Calculated properties

Calculations on a 2D sheet of monoclinic Pb2ZnO2Cl2 in #12 (2 monolayers) with TASK yield a calculated minimum direct energy gap of 4.227 eV.
With HSE12s, we obtain for CaMg5P4 in P-3m1 a calculated minimum direct energy gap of 2.773 eV.
In the lab, bulk MgBi2O6 (trirutile, P42/mnm) shows a band gap of 1.66 eV (powder, UV-Vis diffuse reflectance). Calculations on the (001) trirutile-type MgBi2O6 surface (19.6 Å thin film) with HSE06 hybrid DFT yield a calculated minimum direct energy gap of 1.522 eV.
In the lab, bulk ZnSnO3 (R-3) shows a band gap of 3.7 eV (powder, optical absorption). With DFT-LDA, we obtain for the (010) surface of orthorhombic ZnSnO3 (zinc metastannate) in #30 (15.6 Å thin film) a calculated minimum direct energy gap of 0.982 eV.
With HSE06 hybrid DFT, we obtain for the (11-20) trigonal MgAcReO6 surface in #149 (10.5 Å thin film) a calculated minimum direct energy gap of 2.081 eV.
With HSE12, we obtain for a (110) film of Cd2ZnSe3 (about 8 Å thick ({21-30} on the underlying hexagonal axes), with Te for the outermost Se) a calculated minimum direct energy gap of 2.899 eV.
With HSE06 hybrid DFT, we obtain for the (11-20) trigonal CoPbO6At surface in #149 (5.2 Å thin film) a calculated minimum direct energy gap of 1.151 eV.
Calculations on the (001) orthorhombic ZnSi2O5 surface in #63 (4.9 Å thin film) with HSE06 hybrid DFT yield a calculated minimum direct energy gap of 4.598 eV.
Calculations on triclinic LiCdBO3 (lithium cadmium borate) in #2 with r²SCAN+D3(BJ) yield a calculated minimum direct energy gap of 3.163 eV.
Experiment gives SnZrS3 (Pnma) a band gap of 1.21 eV (powder, optical measurement). With HSE06 hybrid DFT, we obtain for orthorhombic SnZrS3 in #62 a calculated minimum direct energy gap of 1.721 eV.
In the lab, Cs2SnBr4I2 (alloy, Fm-3m) shows a band gap of 1.63 eV (film, from diffuse reflectance spectra). Calculations on the (100) tetragonal Cs2SnBr4I2 surface in #139 (11.9 Å thin film) with HSE06 hybrid DFT yield a calculated minimum direct energy gap of 2.193 eV.
Calculations on monoclinic ordered GeS0.25Se0.5Te0.25 in #6 with evGW0@r²SCAN yield a calculated minimum direct energy gap of 1.248 eV.
With PBEsol+D3, we obtain for the (010) orthorhombic SrMg2O3 surface in #71 (4.1 Å thin film) a calculated minimum direct energy gap of 3.539 eV.
With GGA-PBEsol, we obtain for the (11-20) surface of SnGeSeTe in R3m (4.2 Å film) a calculated minimum direct energy gap of 0.840 eV.
With rVV10, we obtain for a 2D sheet of monoclinic ordered Hf0.8Zr0.2S0.8Se1.2 in #8 (2 monolayers) a calculated minimum direct energy gap of 0.686 eV.
With r2SCAN meta-GGA, we obtain for the (100) orthorhombic Hf2N2Se surface in #71 (12.4 Å thin film) a calculated minimum direct energy gap of 1.007 eV.
Calculations on trigonal BaMgAsH in #156 with r²SCAN+D3(BJ) yield a calculated minimum direct energy gap of 2.705 eV.
With HSE06 hybrid DFT, we obtain for the (100) surface of InGa4As4Sb in Imm2 (4.1 Å film) a calculated minimum direct energy gap of 1.642 eV.
With r²SCAN+D4, we obtain for hexagonal SrZnOTe in #186 a calculated minimum direct energy gap of 2.529 eV.
Calculations on the (10-11) trigonal CaAg2S2 surface in #164 (9.5 Å thin film) with WC yield a calculated minimum direct energy gap of 1.032 eV.
Calculations on a (110)-oriented slab of MgSbSe2Br (~11 Å thick, indexed on the ordered crystal's axes, outermost Br replaced by I) with HSE06 hybrid DFT yield a calculated minimum direct energy gap of 2.400 eV.
With HSE06 hybrid DFT, we obtain for the (11-20) surface of CsHSe in R3m (11.2 Å film) a calculated minimum direct energy gap of 3.686 eV.
Calculations on a sheet of LaH2I in P-3m1 (1 layer) with r²SCAN+D3(BJ)+SOC yield a calculated minimum direct energy gap of 2.956 eV.
With r2SCAN meta-GGA, we obtain for a (001) film of Sr2SbBr (about 10 Å thick ({100} on the underlying cubic axes)) a calculated minimum direct energy gap of 1.397 eV.